Computed values

AlInSb<sub>2</sub> (space group R3m), v<sub>Sb</sub><sup>0</sup> defect (next to 1 Al and 3 In), 28-atom cell / GGA-PBEsol / mean radial displacement of the defect's first coordination shell (positive outward): -0.358 Å / largest displacement of a host atom: 0.667 Å
β-indium monoselenide (space group P6<sub>3</sub>/mmc), two-dimensional (2D) nanosheet, 3 layers / DFT-LDA / conduction band minimum below the vacuum level: 5.09 eV; vs experimental value: InSe (layered, R3m): electron affinity = 4.45 eV (few layers)
aluminum antimonide (space group I-4m2) / GGA-PBE / D(E) averaged from about 0.2 eV below to about 0.2 eV above E<sub>F</sub>: 0.387 states/eV per atom / average v<sub>F</sub>: 11.65 10⁵ m/s
AlInAsSb (space group P222<sub>1</sub>), (110) surface, 13.1 Å film / HSE06@PBE / ionization energy: 5.17 eV
FeNiSb (space group R3m), v<sub>Fe</sub><sup>0</sup> defect, 24-atom cell, from the pure elements / r²SCAN+rVV10 (remark: doubtful: it includes the strain energy of another functional's geometry) / defect formation energy: 0.11 eV
Si2CGe (space group P3m1) / GGA-PBE / D(E) averaged from about 0.4 eV below to about 0.4 eV above E<sub>F</sub>: 0.181 states/eV per atom
Sb<sub>3</sub>As (space group R3m) / PET-OMat-S (machine-learned potential) / maximum phonon frequency at Γ (simulation cell): 179.0 1/cm
Ga2TeSe (space group R3m), sheet, 1 layer / PBEsol+D3 / energy of cleavage: 0.38 J m⁻²
WTaSe<sub>4</sub> (space group P-6m2), In<sub>W</sub> defect, 1 in 4 / DFT-LDA / D(E) averaged from about 0.4 eV below to about 0.4 eV above E<sub>F</sub>: 0.629 states/eV per atom
Sn3PbSe4 (space group Pm-3m) / r2SCAN meta-GGA (remark: doubtful: it includes the strain energy of another functional's geometry) / excess enthalpy over a mechanical mixture of Fm-3m PbSe and Fm-3m SnSe: 6.899 meV/atom
AuLa (space group Cmcm), Y<sub>La</sub> defect, under -0.5% of biaxial strain in the (001) plane, 25% Y / LDA (VWN) / D(E) averaged from about 0.4 eV below to about 0.4 eV above E<sub>F</sub>: 0.818 states/eV per atom
K2TaNbO6 (space group Pm), neutral O vacancy (site 1 of 5), 30-atom cell, from the pure elements / SevenNet-0+D3(BJ) (machine-learned potential) / defect formation energy: 5.41 eV
wurtzite cadmium selenide (space group P6<sub>3</sub>mc), (10-10) surface, 15.2 Å film / HSE06@PBE / conduction band minimum below the vacuum level: 4.55 eV; vs experimental value: CdSe (P63mc): electron affinity = 4.95 eV (approximate value)
ZrHfGe<sub>2</sub>O<sub>8</sub> (space group I-4m2) / DFT-LDA / E<sub>f</sub>: -2.99 eV/atom
hcp Ru (space group P63/mmc), (10-10) surface, 4.6 Å film / DFT-LDA / γ<sub>surf</sub>: 3.41 J m⁻²
ordered Ba0.5Ca0.5TiO3 (space group Amm2), point defect F_O (3-fold site), site fraction 1/18 / GGA-PBEsol / substitution energy E<sub>sub</sub>: -0.31 eV